Simulation summary

We ran vdW-DF-cx on PbSbO₂I in Cmmm, orthorhombic and found that its formation energy per atom is -1.16 eV atom⁻¹.

When LuCr₂O₇ (lutetium chromium oxide) in P1, triclinic is calculated with r2SCAN+U, the formation energy per atom is -2.23 eV atom⁻¹.

We ran r2SCAN+rVV10 on Rb₂SiI₆ in P4/mnc, tetragonal and found that its formation energy per atom is -0.91 eV atom⁻¹.

We ran PBE on CuBeAlS₃ (copper beryllium aluminum sulfide) in C222, orthorhombic and found that its formation energy per atom is -0.87 eV atom⁻¹.

We ran r2SCAN+rVV10 on KBa₃SnSb (potassium barium tin antimonide) in R3m, rhombohedral and found that its formation energy per atom is -0.84 eV atom⁻¹.

We ran r2SCAN on SrPtSn intermetallic in Pnma, orthorhombic and found that its formation energy per atom is -0.94 eV atom⁻¹.

When Li₅NI₂ in Immm, orthorhombic is calculated with r2SCAN+rVV10, the formation energy per atom is -0.94 eV atom⁻¹.

When ZnAu₂RhO₄ (zinc gold rhodium oxide) in P2/m, monoclinic is calculated with r2SCAN, the formation energy per atom is -0.79 eV atom⁻¹.

We ran r2SCAN on NaAl₂F₇ (sodium aluminum fluoride) in I4/mmm, tetragonal and found that its formation energy per atom is -3.54 eV atom⁻¹.

We ran r2SCAN on Cs₂Li₂PbO₄ (cesium lithium lead oxide) in C2/m, monoclinic and found that its formation energy per atom is -1.53 eV atom⁻¹.

When KCrO2 in P63mc is calculated with PBE, the formation energy per atom is -1.74 eV atom⁻¹.

We ran HSE06 on CuMgScS₃ (copper magnesium scandium sulfide) in R3m, rhombohedral and found that its formation energy per atom is -1.49 eV atom⁻¹.

When Yb₂O₃ (ytterbium oxide) in R3̄c, rhombohedral is calculated with r2SCAN, the formation energy per atom is -3.40 eV atom⁻¹. Experiment gives Yb2O3 (Ia-3) a formation enthalpy of -1814 kJ/mol, or -3.761 eV/atom (powder, 298 K, combustion calorimetry).

We ran r2SCAN+rVV10 on BaBiF₆ (barium bismuth fluoride) in C2, monoclinic and found that its formation energy per atom is -3.06 eV atom⁻¹.

When CoVReO₇ (cobalt vanadium rhenium oxide) in Cmc2₁, orthorhombic is calculated with r2SCAN+U, the formation energy per atom is -1.86 eV atom⁻¹.

When HfNi₃B₂ (hafnium nickel boride) in P6₂22, hexagonal is calculated with r2SCAN, the formation energy per atom is -0.52 eV atom⁻¹.

When LuAuS₂ (lutetium gold sulfide) in R3̄m, rhombohedral is calculated with r2SCAN, the formation energy per atom is -1.46 eV atom⁻¹.

We ran r2SCAN on ThV2Si2C in P4/mmm and found that its formation energy per atom is -0.71 eV atom⁻¹.

We ran r2SCAN+rVV10 on Rb2WO4 in C2/m and found that its formation energy per atom is -2.38 eV atom⁻¹.

We ran r2SCAN on BaB₂O₄ in P1̄, triclinic and found that its formation energy per atom is -2.90 eV atom⁻¹.

We ran r2SCAN on L21 Pd₂MnAl and found that its formation energy per atom is -0.72 eV atom⁻¹.

When SrTiF6 in R-3m is calculated with r2SCAN+U, the formation energy per atom is -3.90 eV atom⁻¹.

When CaY₂SnO₆ (calcium yttrium tin oxide) in P1̄, triclinic is calculated with PBE, the formation energy per atom is -2.91 eV atom⁻¹.

We ran r2SCAN on Fe2Ni3Pt3 in Pmmm and found that its formation energy per atom is -0.26 eV atom⁻¹.

We ran r2SCAN+rVV10 on KNaTiO₃ (potassium sodium titanium oxide) in C2/c, monoclinic and found that its formation energy per atom is -2.71 eV atom⁻¹.

We ran r2SCANh on LuTaO₄ (lutetium tantalum oxide) in P2₁, monoclinic and found that its formation energy per atom is -3.49 eV atom⁻¹.

When Ti₂SnN (titanium tin nitride) in R3̄m, rhombohedral is calculated with r2SCAN, the formation energy per atom is -1.12 eV atom⁻¹.

When H₂TeO₄ in Pc, monoclinic is calculated with r2SCAN+rVV10, the formation energy per atom is -1.04 eV atom⁻¹.

We ran PBE on KBrO₃ in R3m, rhombohedral and found that its formation energy per atom is -0.62 eV atom⁻¹. When it is measured, the formation enthalpy is -360.2 kJ/mol, or -0.7466 eV/atom (298 K).

We ran r2SCAN on InO(OH) in Pmn21 and found that its formation energy per atom is -1.57 eV atom⁻¹.

We ran r2SCAN+rVV10 on CaNi₂AlO₆ (calcium nickel aluminum oxide) in C2, monoclinic and found that its formation energy per atom is -2.11 eV atom⁻¹.

We ran r2SCAN on SnGe₂N₄ in Fd3̄m, cubic and found that its formation energy per atom is 0.03 eV atom⁻¹.